* TaSb₂ (tantalum diantimonide) (space group I4/mmm): DFT (PBEsol) V/N 21 A^3/atom
* LaYIr2B2N2 (space group P4mm): DFT-LDA V/N 13 A^3/atom
* ZnCd3S2Te2 (space group Cm): vdW-DF3-opt1 V/N 28 A^3/atom
* PbFe₃Ge₂ (space group P-6m2): BEEF-vdW V/N 17 A^3/atom
* PtTiNb2S8 (space group P3m1), -1.2% biaxial strain in the (0001) plane: DFT-LDA V/N 18 A^3/atom
* Nb₃W₄ (space group R-3m): SCAN V/N 16 A^3/atom
* chalcopyrite zinc silicon nitride, +0.5% biaxial strain in the (001) plane: PET-OMAD-S (machine-learned potential) V/N 10 A^3/atom
* Ga₂AgCuBr₈ (space group C2), at 3 GPa: DFT (PBEsol) V/N 26 A^3/atom
* MoCl₆ (space group P-31m), at 0.5 GPa: rVV10 V/N 24 A^3/atom
* Ti6O (space group Cmmm): MACE-MPA-0 (machine-learned potential) V/N 15 A^3/atom; vs lab value: Ti6O (P-31m): volume 15.43 Å³/atom (diffraction)
* ScGd₃O (space group Pm-3m): SevenNet-0 (machine-learned potential) (remark: not the ground state) V/N 24 A^3/atom
* TiHfSe₄ (space group C2/m): rVV10 V/N 24 A^3/atom
* infinite-layer CuCaO₂, +0.8% biaxial strain in the (110) plane: optB86b-vdW V/N 12 A^3/atom
* Be₃HgSe₄ (space group P-43m): PET-OMat-S (machine-learned potential) V/N 20 A^3/atom
* Cd₂MgS₂Te (space group P3m1), +4.5% biaxial strain in the (0001) plane: SevenNet-l3i5 (machine-learned potential) V/N 30 A^3/atom
* TaIr5 (space group Cmmm), +1.5% biaxial strain in the (001) plane: r2SCAN meta-GGA V/N 15 A^3/atom
* AlB₂N₃ (space group Cm), at 10 GPa: DFT-LDA V/N 8 A^3/atom
* CaGe (space group Cmcm), +1.5% biaxial strain in the (001) plane: HSE06 hybrid DFT V/N 25 A^3/atom
* SbTe₅ (space group P2/m), +2% biaxial strain in the (001) plane: HSEsol V/N 32 A^3/atom
* MoSrF₆ (space group P312), +0.8% biaxial strain in the (11-20) plane: AM05 V/N 16 A^3/atom
* Mg₃BN₃ (magnesium boronitride) (space group P6₃/m): r2SCAN meta-GGA V/N 10 A^3/atom; vs lab value: Mg3BN3 (P63/mmc): volume 12.46 Å³/atom (diffraction)
* TiZr₂TaN₄ (space group Pmm2): r2SCAN meta-GGA V/N 11 A^3/atom
* Li₃SbSe₃S (space group Cm): HSE06 hybrid DFT V/N 24 A^3/atom
* TaPdCu4 (space group F-43m): PET-OMat-S (machine-learned potential) V/N 13 A^3/atom
* Al₂SeSI₂ (space group P-1): HSE06+D3 V/N 33 A^3/atom
* Nb₃ZrC₃ (space group R3m), at 1.5 GPa: DFT (PBEsol) V/N 13 A^3/atom
* In₂C₃N₆ (space group R32): r2SCAN+SOC V/N 14 A^3/atom
* GaAlY₆CN (space group F-43m): r2SCAN meta-GGA V/N 22 A^3/atom
* Zn₄HgTe₅ (space group I-4m2): SevenNet-0 (machine-learned potential) V/N 31 A^3/atom
* GaIr₂Hf (space group I4/mmm): PET-OMat-S (machine-learned potential) V/N 16 A^3/atom
* LiSi₂P₃ (space group Imm2): DFT (PBEsol) V/N 19 A^3/atom
* Y₂CSe (space group R-3m): r2SCAN+D3(BJ)-ATM+SOC V/N 20 A^3/atom